Relaxed structures from a DFT study of Li on Sc's site in Sc2O3 (Ia-3)

They can include metastable forms and reference structures, such as a clean host or a free molecule. Learned potentials proposed many of the starting structures, and made any amorphous part.

A periodic cell (LiO48Sc31, charge +2), relaxed in r2SCAN with forces of up to 0.63 eV/Å left:
80
Lattice="0 0 -9.8336 0 9.8336 0 9.8336 0 0" pbc="T T T"
Sc 4.914 0.02 -9.815
Sc 2.473 7.745 -9.78
O 3.6 1.377 -9.013
O 6.308 3.649 -8.911
O 1.387 6.221 -8.87
O 8.431 8.566 -8.885
O 8.879 1.415 -8.559
O 0.932 3.557 -8.579
O 5.854 6.338 -8.558
O 3.985 8.44 -8.548
O 6.224 0.959 -8.426
O 3.623 4.033 -8.443
O 8.538 5.864 -8.447
O 1.24 8.928 -8.411
Li 2.873 0.087 -7.852
Sc 4.886 2.463 -7.759
Sc 9.821 7.368 -7.697
Sc 7.73 0.012 -7.376
Sc 2.109 4.923 -7.395
Sc 6.994 4.942 -7.407
Sc 9.696 2.628 -7.118
Sc 4.925 7.389 -7.12
O 8.504 4.019 -6.331
O 3.599 5.99 -6.308
O 6.127 8.914 -6.316
O 5.854 3.545 -6.213
O 0.903 6.248 -6.182
O 8.846 8.419 -6.185
O 4 1.558 -6.138
O 2.06 9.566 -6.148
O 8.64 1.286 -5.88
O 1.345 3.477 -5.924
O 6.289 6.216 -5.881
O 3.144 8.778 -5.746
Sc 4.952 0.134 -4.937
Sc 2.55 2.187 -4.851
Sc 7.376 2.808 -4.927
Sc 9.8 4.897 -4.893
Sc 4.921 4.957 -4.928
Sc 7.321 7.705 -4.913
Sc 2.36 6.945 -4.847
Sc 9.819 9.702 -4.832
O 6.344 1.296 -4.016
O 3.52 3.675 -3.968
O 8.42 6.193 -3.972
O 1.368 8.464 -3.852
O 0.971 1.346 -3.726
O 8.874 3.502 -3.65
O 5.81 8.483 -3.656
O 6.205 3.98 -3.555
O 3.948 6.333 -3.634
O 3.663 0.97 -3.494
O 1.25 5.803 -3.51
O 8.535 8.871 -3.515
Sc 4.941 2.49 -2.775
Sc 9.803 7.342 -2.75
Sc 7.699 4.909 -2.451
Sc 7.016 0.002 -2.449
Sc 2.81 4.94 -2.422
Sc 2.133 9.831 -2.432
Sc 0.005 2.461 -2.148
Sc 4.899 7.404 -2.111
O 8.556 0.941 -1.415
O 1.284 3.982 -1.419
O 6.192 5.873 -1.408
O 3.626 8.905 -1.377
O 5.881 1.403 -1.308
O 3.987 3.557 -1.298
O 8.868 6.302 -1.276
O 0.924 8.441 -1.226
O 1.388 1.303 -0.977
O 8.454 3.623 -0.963
O 6.322 8.556 -0.961
O 3.511 6.229 -0.93
Sc 9.818 0.035 -0.014
Sc 7.366 2.129 -0.021
Sc 2.467 2.822 -0.02
Sc 0.003 4.934 -0.024
Sc 4.912 4.936 -0.018
Sc 7.375 7.045 -0.014

A periodic cell (LiO48Sc31, charge -1, atomic moments summing to 0.8 μB), relaxed in r2SCAN with forces of up to 0.22 eV/Å left:
80
Lattice="0 0 -9.8336 0 9.8336 0 9.8336 0 0" pbc="T T T"
Sc 0.039 0.007 -9.806
Sc 7.377 2.108 -9.831
Sc 2.467 2.788 -9.823
Sc 4.905 4.913 -9.831
Sc 9.826 4.907 -9.831
O 3.576 1.299 -8.957
O 6.308 3.638 -8.896
O 1.39 6.184 -8.91
O 8.451 8.552 -8.903
O 4.038 8.32 -8.59
O 8.898 1.396 -8.546
O 0.936 3.52 -8.548
O 5.829 6.349 -8.544
O 1.317 8.857 -8.474
O 6.219 0.93 -8.447
O 3.623 3.978 -8.441
O 8.534 5.865 -8.444
Sc 4.883 2.413 -7.723
Sc 0.032 7.395 -7.733
Sc 2.103 4.91 -7.379
Sc 7.023 4.917 -7.368
Sc 7.733 9.831 -7.38
Li 2.625 0.048 -7.345
Sc 0.019 2.439 -7.018
Sc 4.91 7.378 -6.942
O 1.255 0.979 -6.286
O 8.544 3.988 -6.31
O 3.626 5.823 -6.302
O 6.224 8.895 -6.313
O 5.872 3.537 -6.21
O 0.94 6.312 -6.211
O 8.901 8.438 -6.212
O 4.03 1.478 -6.15
O 8.418 1.287 -5.862
O 1.396 3.645 -5.854
O 6.312 6.202 -5.838
O 3.575 8.502 -5.826
Sc 0.032 0.011 -4.952
Sc 4.882 0.015 -4.973
Sc 2.457 2.079 -4.964
Sc 7.371 2.806 -4.923
Sc 0.003 4.917 -4.922
Sc 4.907 4.895 -4.913
Sc 2.467 7.032 -4.931
Sc 7.379 7.742 -4.911
O 6.31 1.294 -3.974
O 3.515 3.623 -3.971
O 8.436 6.205 -3.981
O 1.397 8.542 -3.982
O 0.931 1.387 -3.619
O 8.893 3.526 -3.631
O 3.98 6.303 -3.625
O 5.857 8.444 -3.63
O 3.624 0.929 -3.522
O 6.202 3.975 -3.52
O 1.285 5.856 -3.525
O 8.547 8.898 -3.529
Sc 4.907 2.447 -2.819
Sc 9.829 7.382 -2.825
Sc 2.103 0.006 -2.47
Sc 7.024 0.005 -2.469
Sc 2.804 4.91 -2.463
Sc 7.723 4.918 -2.461
Sc -0.001 2.45 -2.111
Sc 4.912 7.386 -2.11
O 8.547 0.94 -1.387
O 1.284 3.973 -1.393
O 6.203 5.859 -1.389
O 3.618 8.894 -1.387
O 5.864 1.403 -1.294
O 3.98 3.527 -1.29
O 8.894 6.311 -1.293
O 0.92 8.448 -1.312
O 1.395 1.29 -0.947
O 8.434 3.629 -0.945
O 3.516 6.205 -0.942
O 6.307 8.551 -0.942
Sc 4.899 0.047 -0.004
Sc 7.377 7.038 -0.005
Sc 2.406 7.728 -0.019

A periodic cell (LiO48Sc31, charge +1, atomic moments summing to 0.9 μB), relaxed in r2SCAN with forces of up to 0.22 eV/Å left:
80
Lattice="0 0 -9.8336 0 9.8336 0 9.8336 0 0" pbc="T T T"
Sc 4.879 0.005 -9.792
Sc 4.936 4.911 -9.825
Sc 7.376 7.04 -9.827
O 3.577 1.337 -8.984
O 6.293 3.626 -8.891
O 8.559 8.549 -8.866
O 1.368 6.345 -8.833
O 8.853 1.439 -8.595
O 0.938 3.579 -8.583
O 3.882 8.413 -8.563
O 3.618 4.007 -8.451
O 5.858 6.329 -8.548
O 6.21 0.926 -8.425
O 8.535 5.831 -8.427
O 1.104 9.376 -7.887
Sc 4.856 2.418 -7.727
Sc 9.743 7.261 -7.624
Sc 2.118 4.916 -7.376
Sc 6.973 4.917 -7.376
Li 3.159 9.829 -7.368
Sc 7.733 9.832 -7.376
Sc 9.743 2.573 -7.128
Sc 4.856 7.415 -7.026
O 1.106 0.457 -6.87
O 8.534 4 -6.325
O 3.618 5.827 -6.301
O 6.209 8.906 -6.326
O 3.885 1.42 -6.187
O 5.857 3.504 -6.205
O 0.937 6.253 -6.17
O 8.854 8.396 -6.158
O 8.56 1.284 -5.885
O 1.368 3.488 -5.92
O 6.292 6.207 -5.86
O 3.578 8.496 -5.766
Sc 4.88 9.829 -4.957
Sc 2.564 2.167 -4.863
Sc 7.376 2.793 -4.925
Sc 0.015 4.894 -4.888
Sc 4.937 4.921 -4.926
Sc 2.494 7.029 -4.908
Sc 7.334 7.697 -4.904
Sc 9.769 9.737 -4.828
O 6.335 1.282 -4.001
O 3.539 3.643 -3.973
O 8.463 6.197 -3.966
O 1.383 8.529 -3.932
O 0.964 1.368 -3.745
O 8.899 3.508 -3.645
O 4.001 6.294 -3.62
O 5.862 8.449 -3.624
O 3.655 0.963 -3.485
O 6.227 3.972 -3.532
O 1.297 5.84 -3.505
O 8.545 8.871 -3.482
Sc 4.955 2.458 -2.793
Sc 0.021 7.35 -2.77
Sc 6.99 -0.001 -2.459
Sc 2.835 4.917 -2.459
Sc 7.728 4.917 -2.459
Sc 2.142 9.832 -2.459
Sc 0.019 2.483 -2.148
Sc 4.954 7.374 -2.126
O 8.544 0.961 -1.437
O 1.298 3.991 -1.415
O 6.227 5.861 -1.385
O 3.655 8.871 -1.431
O 5.861 1.383 -1.294
O 4 3.539 -1.3
O 8.898 6.324 -1.273
O 0.963 8.463 -1.172
O 1.384 1.304 -0.989
O 8.463 3.636 -0.951
O 3.539 6.191 -0.946
O 6.334 8.551 -0.917
Sc 9.768 0.096 -0.091
Sc 2.562 7.667 -0.056
Sc 7.332 2.136 -0.015
Sc 2.496 2.804 -0.009
Sc 0.016 4.94 -0.032

A periodic cell (LiO48Sc31, charge +1, atomic moments summing to 0.9 μB), relaxed in r2SCAN with forces of up to 0.46 eV/Å left:
80
Lattice="0 0 -9.8336 0 9.8336 0 9.8336 0 0" pbc="T T T"
Sc 2.474 2.868 -9.761
Sc 9.793 4.902 -9.811
Sc 7.368 7.017 -9.813
Sc 2.395 7.712 -9.816
Sc 7.344 2.168 -9.707
Li 9.783 9.598 -9.428
O 3.415 1.258 -8.992
O 6.271 3.625 -8.878
O 1.357 6.139 -8.906
O 8.338 8.474 -8.797
O 4 8.451 -8.556
O 8.789 1.398 -8.51
O 0.911 3.48 -8.549
O 8.511 5.783 -8.454
O 5.825 6.288 -8.546
O 6.122 0.944 -8.416
O 3.587 3.956 -8.445
O 1.29 8.768 -8.352
Sc 4.865 2.438 -7.706
Sc 9.789 7.362 -7.727
Sc 2.06 4.906 -7.36
Sc 6.988 4.913 -7.365
Sc 2.741 9.782 -7.399
Sc 7.685 9.792 -7.386
Sc 9.8 2.422 -7.027
Sc 4.887 7.364 -7.034
O 1.255 0.92 -6.284
O 8.502 3.951 -6.327
O 3.599 5.823 -6.324
O 6.168 8.869 -6.302
O 3.923 1.374 -6.226
O 5.803 3.505 -6.217
O 0.905 6.286 -6.211
O 8.867 8.412 -6.152
O 3.485 8.515 -5.867
O 8.413 1.262 -5.838
O 1.355 3.608 -5.845
O 6.283 6.189 -5.849
Sc 7.324 2.784 -4.957
Sc 9.785 4.933 -4.962
Sc 4.86 9.814 -4.952
Sc 2.438 2.088 -4.912
Sc 4.886 4.897 -4.924
Sc 2.43 6.985 -4.942
Sc 7.345 7.697 -4.929
Sc 9.797 9.818 -4.925
O 6.27 1.248 -4.005
O 3.515 3.597 -3.962
O 8.4 6.207 -3.968
O 1.363 8.507 -4.02
O 8.842 3.539 -3.686
O 0.952 1.366 -3.565
O 3.948 6.295 -3.634
O 5.812 8.41 -3.639
O 3.609 0.901 -3.51
O 6.172 3.942 -3.54
O 1.26 5.797 -3.529
O 8.537 8.946 -3.424
Sc 4.92 2.422 -2.801
Sc 9.823 7.337 -2.771
Sc 2.813 4.91 -2.472
Sc 7.66 4.92 -2.476
Sc 2.069 9.675 -2.516
Sc 6.906 9.714 -2.543
Sc 0.038 2.656 -2.255
Sc 4.869 7.343 -2.092
O 1.316 3.925 -1.387
O 6.165 5.831 -1.4
O 3.626 8.909 -1.398
O 6.079 1.372 -1.306
O 3.984 3.467 -1.27
O 8.857 6.25 -1.285
O 1.031 8.306 -1.349
O 9.356 0.916 -1.093
O 8.43 3.541 -1.008
O 6.283 8.516 -0.962
O 3.504 6.179 -0.936
O 0.861 1.1 -0.834
Sc 4.897 4.924 -0.005
Sc 4.91 9.806 0

A periodic cell (LiO48Sc31, charge +1, atomic moments summing to 0.9 μB), relaxed in r2SCAN with forces of up to 0.64 eV/Å left:
80
Lattice="0 0 -9.8336 0 9.8336 0 9.8336 0 0" pbc="T T T"
Sc 4.922 0.019 -9.828
Sc 7.391 2.115 -9.766
Sc 0.022 4.894 -9.812
Sc 7.374 7.033 -9.824
Sc 2.636 7.646 -9.649
Li 0.254 0.246 -9.479
O 3.53 1.27 -8.884
O 6.346 3.605 -8.887
O 1.422 6.164 -8.902
O 8.368 8.513 -8.827
O 0.966 3.509 -8.553
O 8.838 1.449 -8.52
O 8.561 5.842 -8.467
O 5.864 6.283 -8.538
O 4.066 8.428 -8.5
O 1.375 8.813 -8.515
O 6.187 0.922 -8.441
O 3.662 3.965 -8.434
Sc 0.033 7.404 -7.771
Sc 4.928 2.447 -7.706
Sc 7.758 0.023 -7.395
Sc 2.136 4.9 -7.373
Sc 7.057 4.902 -7.376
Sc 2.805 9.819 -7.377
Sc 0.002 2.44 -7.048
Sc 4.954 7.347 -6.987
O 1.304 0.912 -6.331
O 8.567 3.961 -6.317
O 3.642 5.852 -6.291
O 6.224 8.89 -6.308
O 3.995 1.377 -6.207
O 5.882 3.506 -6.198
O 0.962 6.323 -6.21
O 8.944 8.443 -6.223
O 1.424 3.621 -5.87
O 6.333 6.182 -5.857
O 8.486 1.274 -5.821
O 3.509 8.543 -5.825
Sc 2.493 2.124 -4.956
Sc 0.029 4.888 -4.956
Sc 7.381 7.728 -4.981
Sc 0.022 0.005 -4.921
Sc 7.412 2.783 -4.912
Sc 4.938 4.893 -4.92
Sc 2.464 7.023 -4.891
Sc 4.948 9.828 -4.938
O 6.341 1.255 -3.971
O 3.562 3.609 -3.976
O 8.443 6.188 -4
O 0.987 1.424 -3.676
O 1.384 8.525 -3.749
O 8.936 3.52 -3.637
O 3.978 6.28 -3.625
O 5.84 8.404 -3.636
O 8.515 8.872 -3.615
O 3.683 0.947 -3.521
O 6.246 3.962 -3.52
O 1.283 5.83 -3.531
Sc 9.729 7.293 -2.916
Sc 4.981 2.449 -2.801
Sc 2.203 0.132 -2.489
Sc 2.837 4.893 -2.465
Sc 7.75 4.874 -2.459
Sc 6.986 9.711 -2.471
Sc 0.14 2.512 -2.125
Sc 4.892 7.329 -2.103
O 8.615 0.915 -1.507
O 1.328 4.003 -1.384
O 6.246 5.836 -1.402
O 5.922 1.345 -1.289
O 4.014 3.487 -1.29
O 8.986 6.369 -1.287
O 3.457 8.812 -1.33
O 8.963 9.414 -1.162
O 1.46 1.299 -1.015
O 8.482 3.567 -0.974
O 3.567 6.152 -0.923
O 6.21 8.502 -0.941
Sc 2.479 2.777 -0.001
Sc 4.957 4.876 -0.001

A periodic cell (LiO96Sc63, charge -2), relaxed in r2SCAN:
160
Lattice="-9.8336 -9.8336 0 -9.8336 0 -9.8336 0 -9.8336 -9.8336" pbc="T T T"
Li -19.655 -19.647 -19.643
O -11.296 -11.169 -18.653
O -13.818 -13.361 -18.374
O -16.029 -15.682 -18.264
Sc -11.909 -9.828 -17.258
Sc -12.64 -14.748 -17.212
Sc -14.736 -12.283 -16.854
Sc -9.851 -7.395 -16.879
O -16.032 -13.808 -16.138
O -13.457 -10.766 -16.136
O -8.54 -8.887 -16.133
O -15.682 -18.265 -16.028
O -13.808 -16.14 -16.032
O -10.753 -11.221 -16.011
O -18.265 -16.03 -15.682
O -13.348 -13.458 -15.684
O -11.215 -8.541 -15.651
Sc -12.283 -11.926 -14.756
Sc -9.832 -9.826 -14.755
Sc -7.374 -7.722 -14.756
Sc -12.283 -16.855 -14.735
Sc -14.745 -14.746 -14.745
Sc -17.212 -12.641 -14.747
Sc -14.75 -9.834 -14.749
O -13.36 -18.375 -13.817
O -16.139 -16.033 -13.807
O -11.224 -13.456 -13.809
O -8.434 -11.122 -13.805
O -13.359 -8.544 -13.807
O -10.765 -16.137 -13.456
O -15.684 -13.348 -13.457
O -13.81 -11.225 -13.455
O -8.888 -8.435 -13.453
O -10.771 -6.312 -13.459
O -18.374 -13.819 -13.36
O -8.544 -13.809 -13.358
O -6.207 -8.895 -13.355
O -13.457 -15.686 -13.348
O -11.119 -10.767 -13.343
Sc -14.747 -17.213 -12.639
Sc -9.833 -12.291 -12.645
Sc -11.925 -14.757 -12.283
Sc -16.854 -14.736 -12.283
Sc -12.645 -9.834 -12.29
Sc -7.725 -9.833 -12.293
Sc -2.786 -9.816 -12.271
Sc -11.944 -4.91 -12.291
Sc -9.827 -17.26 -11.908
Sc -14.756 -12.284 -11.925
Sc -4.909 -12.291 -11.944
Sc -9.832 -7.372 -11.94
O -11.17 -18.654 -11.295
O -8.54 -15.653 -11.215
O -13.455 -13.81 -11.224
O -18.651 -11.299 -11.171
O -16.011 -10.754 -11.221
O -6.212 -10.777 -11.231
O -11.119 -8.897 -11.224
O -8.543 -5.861 -11.231
O -10.766 -13.344 -11.118
O -8.897 -11.225 -11.119
O -4.015 -8.451 -11.124
O -13.805 -8.435 -11.121
O -5.857 -6.307 -11.121
O -10.78 -3.532 -11.125
O -11.221 -16.013 -10.753
O -16.136 -13.457 -10.765
O -6.311 -13.459 -10.771
O -13.343 -11.12 -10.766
O -3.531 -11.126 -10.779
O -8.439 -8.546 -10.768
O -11.231 -6.213 -10.777
Sc -7.395 -16.88 -9.85
Sc -9.825 -14.756 -9.831
Sc -12.29 -12.646 -9.832
Sc -17.259 -11.909 -9.828
Sc -7.372 -11.94 -9.832
Sc -14.755 -9.832 -9.825
Sc -9.832 -9.833 -9.832
Sc -4.909 -9.834 -9.839
Sc -2.406 -7.759 -9.838
Sc -12.293 -7.726 -9.832
Sc -7.375 -7.02 -9.832
Sc -9.84 -4.909 -9.834
Sc -4.916 -4.917 -9.832
Sc -12.271 -2.787 -9.815
O -8.434 -13.454 -8.888
O -11.225 -11.12 -8.896
O -16.134 -8.541 -8.885
O -6.321 -8.547 -8.897
O -13.355 -6.207 -8.894
O -3.528 -6.21 -8.9
O -8.445 -3.652 -8.91
O -8.887 -16.135 -8.54
O -13.808 -13.359 -8.543
O -15.652 -11.215 -8.54
O -5.86 -11.231 -8.543
O -10.768 -8.44 -8.545
O -1.004 -8.378 -8.501
O -8.899 -6.322 -8.546
O -11.125 -4.015 -8.45
O -11.122 -13.806 -8.434
O -8.546 -10.769 -8.44
O -13.453 -8.889 -8.434
O -3.652 -8.911 -8.444
O -6.21 -5.856 -8.441
O -8.501 -1.005 -8.377
Sc -9.839 -2.406 -7.758
Sc -9.832 -12.294 -7.725
Sc -14.756 -7.375 -7.721
Sc -4.909 -7.382 -7.74
Sc -7.722 -14.757 -7.374
Sc -16.88 -9.851 -7.395
Sc -11.94 -9.833 -7.372
Sc -7.02 -9.832 -7.374
Sc -7.74 -4.909 -7.382
Sc -2.811 -4.93 -7.382
Sc -9.832 -7.375 -7.019
Sc -4.919 -2.454 -7.025
O -13.459 -10.772 -6.311
O -8.547 -8.899 -6.321
O -11.122 -5.858 -6.306
O -1.291 -5.849 -6.306
O -6.208 -3.981 -6.316
O -8.895 -13.356 -6.207
O -10.777 -11.231 -6.212
O -5.855 -8.441 -6.209
O -3.981 -6.318 -6.207
O -8.9 -3.529 -6.209
O -6.306 -11.122 -5.857
O -11.231 -8.544 -5.86
O -8.441 -6.21 -5.855
O -3.527 -3.634 -5.858
O -6.306 -1.292 -5.848
Sc -12.291 -11.945 -4.909
Sc -9.834 -9.841 -4.909
Sc -7.382 -7.741 -4.908
Sc -2.453 -7.026 -4.918
Sc -9.833 -4.916 -4.916
Sc -4.92 -4.921 -4.92
Sc 0.001 -4.917 -4.916
Sc -7.383 -2.811 -4.929
Sc -4.916 0 -4.916
O -8.451 -11.125 -4.016
O -6.317 -6.209 -3.98
O -1.401 -3.638 -3.984
O -8.911 -8.446 -3.651
O -5.858 -3.527 -3.633
O -3.984 -1.402 -3.637
O -11.125 -10.78 -3.531
O -6.209 -8.901 -3.528
O -3.633 -5.859 -3.527
Sc -9.815 -12.272 -2.787
Sc -4.929 -7.384 -2.81
Sc -7.025 -4.919 -2.453
Sc -7.758 -9.84 -2.405
O -3.638 -3.985 -1.401
O -5.848 -6.307 -1.291
O -8.376 -8.502 -1.005
Sc -4.916 -4.917 0.001

A periodic cell (LiO96Sc63), relaxed in r2SCAN:
160
Lattice="-9.8336 -9.8336 0 -9.8336 0 -9.8336 0 -9.8336 -9.8336" pbc="T T T"
O -11.373 -11.17 -18.637
O -13.826 -13.358 -18.366
O -16.028 -15.667 -18.255
Sc -11.95 -9.814 -17.252
Sc -12.647 -14.75 -17.206
Sc -9.87 -7.392 -16.906
Sc -14.758 -12.283 -16.844
O -8.552 -8.975 -16.251
O -15.69 -18.28 -16.069
O -16.051 -13.795 -16.116
O -10.74 -11.225 -16.059
O -13.478 -10.761 -16.129
O -13.81 -16.147 -16.04
O -18.279 -16.063 -15.693
O -13.355 -13.459 -15.688
O -11.21 -8.542 -15.661
Sc -14.747 -14.751 -14.756
Sc -9.84 -14.725 -14.767
Sc -12.28 -11.924 -14.775
Sc -9.838 -9.843 -14.774
Sc -7.382 -7.734 -14.765
Sc -9.826 -4.947 -14.757
Sc -12.278 -16.852 -14.732
Sc -17.218 -12.63 -14.7
O -13.362 -18.38 -13.825
O -16.148 -16.058 -13.835
O -11.227 -13.443 -13.819
O -8.436 -11.115 -13.814
O -13.364 -8.541 -13.803
O -10.762 -16.118 -13.469
O -15.692 -13.372 -13.461
O -13.802 -11.229 -13.464
O -8.889 -8.432 -13.495
O -10.778 -6.311 -13.457
O -13.462 -15.687 -13.352
O -8.547 -13.799 -13.38
O -11.117 -10.759 -13.372
O -6.21 -8.904 -13.381
O -18.397 -13.832 -13.334
Sc -14.747 -17.225 -12.654
Sc -9.833 -12.285 -12.648
Sc -16.853 -14.79 -12.31
Sc -11.923 -14.743 -12.293
Sc -12.634 -9.83 -12.301
Sc -7.726 -9.836 -12.298
Sc -2.799 -9.807 -12.264
Sc -11.957 -4.934 -12.276
Sc -14.711 -12.31 -11.968
Sc -9.83 -7.383 -11.952
Sc -9.835 -17.204 -11.918
Sc -4.925 -12.281 -11.945
O -11.173 -18.627 -11.304
O -8.545 -15.61 -11.211
O -13.444 -13.811 -11.225
O -16.021 -10.822 -11.218
O -6.218 -10.766 -11.227
O -11.12 -8.892 -11.225
O -8.544 -5.863 -11.227
O -10.77 -13.327 -11.119
O -8.9 -11.221 -11.121
O -4.021 -8.451 -11.127
O -13.809 -8.438 -11.117
O -5.859 -6.335 -11.133
O -10.758 -3.513 -11.103
O -11.229 -15.994 -10.757
O -16.101 -13.522 -10.809
O -6.314 -13.446 -10.77
O -13.345 -11.118 -10.773
O -3.545 -11.119 -10.785
O -8.442 -8.545 -10.785
O -11.221 -6.206 -10.77
O -18.703 -11.106 -10.561
Li -10.039 -19.391 -9.864
Sc -7.397 -16.828 -9.848
Sc -9.833 -14.732 -9.826
Sc -4.927 -14.733 -9.834
Sc -12.285 -12.638 -9.824
Sc -17.024 -12.065 -9.808
Sc -7.38 -11.933 -9.826
Sc -14.726 -9.821 -9.846
Sc -9.83 -9.834 -9.83
Sc -4.925 -9.829 -9.829
Sc -12.28 -7.729 -9.826
Sc -2.44 -7.729 -9.85
Sc -7.373 -7.032 -9.829
Sc -4.881 -4.962 -9.844
Sc -9.822 -4.937 -9.829
Sc -12.32 -2.781 -9.818
O -8.711 -0.927 -9.078
O -8.437 -13.442 -8.865
O -11.227 -11.114 -8.876
O -16.113 -8.524 -8.914
O -6.335 -8.546 -8.879
O -13.351 -6.201 -8.903
O -3.524 -6.205 -8.886
O -8.423 -3.629 -8.886
O -8.894 -16.12 -8.538
O -13.834 -13.352 -8.548
O -15.71 -11.211 -8.511
O -5.869 -11.227 -8.527
O -10.767 -8.436 -8.531
O -1.039 -8.366 -8.518
O -8.894 -6.317 -8.539
O -11.129 -13.792 -8.423
O -8.552 -10.759 -8.433
O -13.451 -8.9 -8.436
O -3.673 -8.895 -8.442
O -6.205 -5.848 -8.449
O -11.118 -4.001 -8.448
Sc -9.921 -2.448 -7.83
Sc -9.831 -12.285 -7.706
Sc -4.922 -7.379 -7.72
Sc -14.732 -7.348 -7.748
Sc -7.726 -14.743 -7.364
Sc -11.924 -9.829 -7.355
Sc -7.03 -9.831 -7.36
Sc -16.784 -9.749 -7.384
Sc -7.73 -4.915 -7.367
Sc -2.812 -4.923 -7.375
Sc -9.825 -7.383 -7.003
Sc -4.905 -2.467 -7.003
O -13.454 -10.773 -6.309
O -8.546 -8.916 -6.277
O -11.124 -5.861 -6.317
O -1.292 -5.849 -6.308
O -6.204 -3.972 -6.312
O -8.896 -13.348 -6.17
O -10.756 -11.222 -6.175
O -5.86 -8.437 -6.186
O -3.983 -6.309 -6.2
O -8.905 -3.494 -6.243
O -6.318 -1.271 -5.876
O -6.346 -11.112 -5.812
O -11.207 -8.553 -5.819
O -8.439 -6.202 -5.85
O -3.518 -3.627 -5.848
Sc -12.298 -11.933 -4.913
Sc -9.822 -9.833 -4.856
Sc -4.92 -9.828 -4.906
Sc -7.38 -7.721 -4.899
Sc -2.457 -7.03 -4.922
Sc -4.922 -4.916 -4.911
Sc -7.39 -2.799 -4.933
Sc -4.908 -0.013 -4.904
O -6.31 -6.198 -3.974
O -1.387 -3.631 -3.962
O -8.447 -11.146 -3.734
O -8.894 -8.433 -3.632
O -5.862 -3.51 -3.637
O -3.985 -1.397 -3.64
O -11.127 -10.803 -3.496
O -6.208 -8.885 -3.485
O -3.627 -5.851 -3.521
Sc -9.917 -12.356 -2.811
Sc -4.92 -7.359 -2.8
Sc -7.031 -4.898 -2.459
Sc -7.697 -9.735 -2.353
O -3.635 -3.977 -1.401
O -5.849 -6.288 -1.289
O -8.383 -8.428 -1.007
